Calculations on a free-standing 2D crystal of ScInSe2Te with DFT-PBEsol (remark: without LO-TO splitting) yield a highest-frequency Γ mode without LO–TO splitting of 262 cm-1.
With DFT-PBE, we obtain for ScGaN2 (P3m1) (remark: without LO-TO splitting) a highest-frequency Γ mode without LO–TO splitting of 601 cm-1.
Calculations on InGaN2 (R3m) with PET-OMat-S (machine-learned potential) (remark: without LO-TO splitting) yield a highest-frequency Γ mode without LO–TO splitting of 621 cm-1.
With MACE-MPA-0 (machine-learned potential), we obtain for LaPdInGa (Cmmm) (remark: without LO-TO splitting) a highest-frequency Γ mode without LO–TO splitting of 200 cm-1.
Calculations on cubic perovskite potassium zinc trifluoride (ε_[001] = +2%, uniaxial) with DFT-PBEsol (remark: without LO-TO splitting) yield a highest-frequency Γ mode without LO–TO splitting of 433 cm-1. In experiments on KZnF3 (Pm-3m), the highest zone-centre phonon is 408 cm⁻¹ (at room temperature, by infrared reflectivity, on a single crystal).
With DFT-PBEsol, we obtain for niggliite (PtSn) (remark: without LO-TO splitting) a highest-frequency Γ mode without LO–TO splitting of 191 cm-1.
With DFT-r2SCAN, we obtain for scheelite strontium tungsten oxide (remark: without LO-TO splitting) a highest-frequency Γ mode without LO–TO splitting of 933 cm-1. Measurements on it find a highest zone-centre phonon of 921 cm⁻¹ (room-temperature Raman scattering).
With CHGNet 0.3.0+D3(BJ) (machine-learned potential), we obtain for Sc2AlN3 (P-3m1) (remark: without LO-TO splitting) a highest-frequency Γ mode without LO–TO splitting of 671 cm-1.